Calculated properties

1. rhombohedral ordered Ge0.5Si0.5C [R3m, #160], at p = 1.5 GPa: r²SCAN+rVV10 DOS within ~0.2 eV of EF 0.163 states/eV per atom
2. Gd2S2Te [P-3m1]: PET-OMat-S (machine-learned potential) lowest optical phonon frequency at Γ (imaginary shown as negative) 64.99 1/cm
3. tetragonal LiGaGeO4 [I-4, #82]: MACE-MPA-0 (machine-learned potential) (remark: without LO-TO splitting) ω_max(Γ) 749 1/cm
4. orthorhombic C14H8Se2 [Pbca, #61], at p = 4 GPa: r²SCAN+rVV10 cell volume per atom 9.4 Å³ per atom [experiment: C14H8Se2 (Pbca) at ambient pressure: volume = 11.95 Å³/atom (293 K, diffraction)]
5. SnPtO4 [Cmmm], +1.5% biaxial strain in the (100) plane: HSE theoretical energy gap 1.39 eV
6. tetragonal Fe3GaAl2 [P4/mmm, #123]: WC (remark: doubtful) DOS within ~0.2 eV of EF 1.068 states/eV per atom, spin polarization around the Fermi energy -74.18 %
7. monoclinic AlBPSb [Pm, #6], (001) biaxial strain, ε = -3%: GGA-PBEsol cell volume per atom 18.5 Å³ per atom
8. monoclinic BaAl4O7 [C2/c, #15]: r²SCAN E_f -3.37 eV atom⁻¹
9. orthorhombic Li2HgSiS2Se2 [Ama2, #40]: PBEsol+D3 (remark: doubtful: it includes the strain energy of another functional's geometry) energy relative to the ordered Fmm2 structure 13.79 meV/atom
10. tetragonal BaIrSn [P4/nmm, #129]: PET-MAD-S 1.6 (machine-learned potential) cell volume per atom 28.6 Å³ per atom
11. tetragonal Na2BaSiSe4 [I-42m, #121]: PET-OMat-S (machine-learned potential) second-order elastic constant C44 10.60 GPa, isotropic Poisson ratio (VRH) 0.361, longitudinal wave speed cL in a polycrystal 3.151 km s⁻¹, transverse elastic wave velocity in the polycrystal 1.469 km s⁻¹, θD from the mean sound velocity 160.3 K
12. fluorite-type SiO2: MACE-MPA-0 (machine-learned potential) cell volume per atom 8.0 Å³ per atom [experiment: SiO2 (P3221): volume = 12.56 Å³/atom (298 K, diffraction)]
13. tetragonal Ti4WN5 [I4/mmm, #139]: r²SCAN DOS within ~0.2 eV of EF 0.439 states/eV per atom
14. hexagonal NiZn2Ga [P63/mmc, #194]: PET-OMat-S (machine-learned potential) second-order elastic constant C44 41.21 GPa, isotropic Poisson ratio (VRH) 0.290, longitudinal wave speed cL in a polycrystal 4.775 km s⁻¹, transverse elastic wave velocity in the polycrystal 2.595 km s⁻¹, θD from the mean sound velocity 355.4 K
15. monoclinic Sc2Sb2S3Te3 [P2/m, #10]: BEEF-vdW E_f -0.86 eV atom⁻¹
16. C8H4N2S2 [P21/c], at 3 GPa: rVV10 cell volume per atom 10.1 Å³ per atom [experiment: C8H4N2S2 (P21/c) at ambient pressure: volume = 11.69 Å³/atom (153 K, diffraction)]
17. cubic HfFe4Cu [F-43m, #216]: LAK DOS within ~0.2 eV of EF 0.419 states/eV per atom, spin polarization around the Fermi energy -19.06 %, maximum site-projected spin moment 2.613 μ_B
18. trigonal Sn2Ge3C [P3m1, #156]: r²SCAN+SOC cell volume per atom 22.4 Å³ per atom
19. rhombohedral In4NSb3 [R3m, #160]: r²SCAN-L DOS within ~0.2 eV of EF 0.169 states/eV per atom
20. rhombohedral CaInBr3 [R3m, #160]: HSE density 3.433 g/cc, average nearest-neighbor distance ⟨dNN⟩ 2.919 Å, unit cell dimension a 8.038 Å, lattice parameter c 10.23 Å, mean bond length between the Br site and its 3 nearest neighbours 2.974 Å
21. rhombohedral CsOsBr6 [R-3m, #166]: vdW-DF2 theoretical energy gap 0.17 eV
22. orthorhombic ordered Mg3Si0.5Ge1.5 [Immm, #71]: WC DOS within ~0.4 eV of EF 0.299 states/eV per atom
23. trigonal Cd2Be4Se3Te3 [P3m1, #156], +2.4% biaxial strain in (0001), no Poisson relaxation: HSE theoretical smallest direct gap 1.378 eV, total energy per atom referenced to zero strain 9.702 meV/atom, direction-averaged in-plane stress σip (positive for tension) 2.724 GPa
24. RaAs2O6 [P-31m], +2.4% uniaxial strain along [1-100]: B1WC theoretical smallest direct gap 5.096 eV